First-principles data

Task: estimate the rev-vdW-DF2 result for chalcopyrite LiInTe2.
Answer: heat of formation -0.60 eV atom⁻¹

Q: What does r²SCAN give for Ba2YInTe5 (Cmc21)?
A: The heat of formation is -1.56 eV atom⁻¹.

Task: estimate the rVV10 result for cubic LiZnN (F-43m).
Answer: heat of formation -0.34 eV atom⁻¹
Experimentally, it has a formation enthalpy of -137 kJ/mol (powder, high-temperature oxide melt drop solution calorimetry).

Q: What does rVV10 give for D024 TiPd3 (P63/mmc)?
A: The heat of formation is -0.62 eV atom⁻¹.
In experiments on it, the formation enthalpy is -260 kJ/mol (powder, direct synthesis calorimetry).

Q: What does r²SCAN+rVV10 give for hexagonal EuIn2As2 (P63/mmc)?
A: The heat of formation is -0.80 eV atom⁻¹.

Task: estimate the r²SCAN, corrected for spin-orbit coupling result for OsGe2 (C2/m).
Answer: heat of formation -0.04 eV atom⁻¹

Q: What does B3LYP give for cubic Li2Pt3B (P4332)?
A: The heat of formation is -0.73 eV atom⁻¹.

Task: estimate the PBE+D3 result for orthorhombic LuFeO3.
Answer: heat of formation -2.44 eV atom⁻¹

Q: What does HSEsol give for tongbaite (Cr3C2)?
A: The heat of formation is 0.18 eV atom⁻¹.
When it is measured, the formation enthalpy is -87.8 kJ/mol, or -0.182 eV/atom (orthorhombic, 298 K).

Q: What does r²SCAN give for tetragonal LiLuF4?
A: The heat of formation is -4.01 eV atom⁻¹.

Q: What does GGA-PBE give for monoclinic Ba6BiB3S12 (P21/c)?
A: The heat of formation is -1.43 eV atom⁻¹.

Q: What does HSE06, corrected for spin-orbit coupling give for monoclinic CsInTe2 (C2/c)?
A: The heat of formation is -0.88 eV atom⁻¹.

Q: What does r²SCAN+D3 give for monoclinic Cs2SnP2Se6 (P21/c)?
A: The heat of formation is -0.72 eV atom⁻¹.

Task: estimate the rev-vdW-DF2 result for monoclinic YCl3 (C2/m).
Answer: heat of formation -2.48 eV atom⁻¹
In the lab, it shows a formation enthalpy of -234.8 kcal/mol (298 K, solution calorimetry).

Task: estimate the PET-OMat (a learned potential that was trained on PBE), at its own relaxed structure and not DFT's result for orthorhombic Re2O7 (P212121).
Answer: heat of formation -1.50 eV atom⁻¹
In the lab, it shows a formation enthalpy of -1238 kJ/mol (298 K).

Task: estimate the HSE result for monoclinic Na2In2GeSe6 (Cc).
Answer: heat of formation -0.81 eV atom⁻¹

Q: What does RPBE give for tetragonal Rh2VSn (I4/mmm)?
A: The heat of formation is -0.40 eV atom⁻¹.

Task: estimate the r²SCAN+D4 result for cubic PrH2 (Fm-3m).
Answer: heat of formation -0.77 eV atom⁻¹
As measured, PrH2 (Fm-3m) has a formation enthalpy of -208 kJ/mol, or -0.719 eV/atom.

Task: estimate the rev-vdW-DF2 result for BiTeI (P3m1).
Answer: heat of formation -0.35 eV atom⁻¹
Measurements on it find a formation enthalpy of -82.58 kJ/mol (298 K, EMF data of Aliev and Babanly 2008).

Task: estimate the r²SCAN result for sulvanite Cu3NbSe4 (P-43m).
Answer: heat of formation -0.61 eV atom⁻¹

Task: estimate the HSEsol result for cubic PtAs2 (Pa-3).
Answer: heat of formation -0.70 eV atom⁻¹
Experiment gives PtAs2 (Pa-3) a formation enthalpy of -176 kJ/mol (give or take 0.051, at 298 K, from decomposition pressures by torsion effusion).

Q: What does GGA-PBE give for cubic Ru2TiSi (Fm-3m)?
A: The heat of formation is -0.87 eV atom⁻¹.

Task: estimate the r²SCAN0 result for α-Li3N.
Answer: heat of formation -0.44 eV atom⁻¹
When it is measured, the formation enthalpy is -165 kJ/mol, or -0.427 eV/atom (298 K, Kubaschewski thermochemical tables).

Task: estimate the LAK result for hexagonal RbSc(SeO3)2 (P63mc).
Answer: heat of formation -1.93 eV atom⁻¹